{"compound": "orthorhombic Mg6S3SeTe2", "space_group": "Pmm2", "system": "V_{Mg}^0 center (site 2 of 6), simulation box of 24 atoms", "method": "PBEsol", "remark": "doubtful: the moment doesn't fit the electron count, so bands are partly filled on this k-mesh", "total spin moment ms of the cell [μ_B]": 0.827, "highest spin moment of any atom [μ_B]": 0.157}
{"compound": "monoclinic Bi3SSbSe2Te3", "space_group": "Cm", "method": "PBE+D3", "V/N [Å^3/atom]": 31.1}
{"compound": "cubic cobalt antimony sulfide", "space_group": "P213", "method": "MS2", "remark": "doubtful: it includes the strain energy of another functional's geometry", "formation energy [eV/atom]": -0.50}
{"compound": "rock-salt YN", "space_group": "Fm-3m", "method": "r²SCAN+rVV10", "V/N [Å^3/atom]": 14.6, "measured": "volume 14.65 Å³/atom (diffraction)"}
{"compound": "orthorhombic C2GeRe4SiY2", "space_group": "Amm2", "method": "PW91", "DOS within ~0.4 eV of EF [states/eV per atom]": 0.541}
{"compound": "double perovskite CoO6ReSr2(100) surface", "system": "8.4 Å slab", "method": "PBE", "remark": "not the ground state", "magnetization M [μB/atom]": 0.20}
{"compound": "hexagonal Hg2La", "space_group": "P6/mmm", "system": "-1% biaxial strain in the (0001) plane", "method": "PBEsol", "cell parameter a [angstrom]": 4.946, "length of lattice vector c [angstrom]": 3.564, "measured": "unstrained Hg2La (C32, P6/mmm): a = 4.95, c = 3.63 Å"}
{"compound": "monoclinic Ni3Te8V", "space_group": "C2/m", "method": "HSE06", "highest spin moment of any atom [μ_B]": 1.912}
{"compound": "rhombohedral Li4PbRh2Zn", "space_group": "R3m", "system": "Zn_{Li}^0 center (site 4 of 4), 32-atom supercell, elemental reference states", "method": "PET-OMat-S (machine-learned potential)", "formation enthalpy [eV]": -0.17}
{"compound": "Zr4AlPb", "space_group": "P-6m2", "system": "(11-20) surface, 10.0 Å film", "method": "PBEsol", "DOS within ~0.2 eV of EF [states/eV per atom]": 0.953}
{"compound": "beta-silicon carbide(110) surface", "system": "6.2 Å thick hydrogen-passivated film", "method": "PBEsol+D3", "electron affinity (EA) [eV]": 2.64}
{"compound": "orthorhombic titanium orthosilicate(010) surface", "space_group": "Cmmm", "system": "15.6 Å slab", "method": "SCAN", "electron affinity (EA) [eV]": 6.59}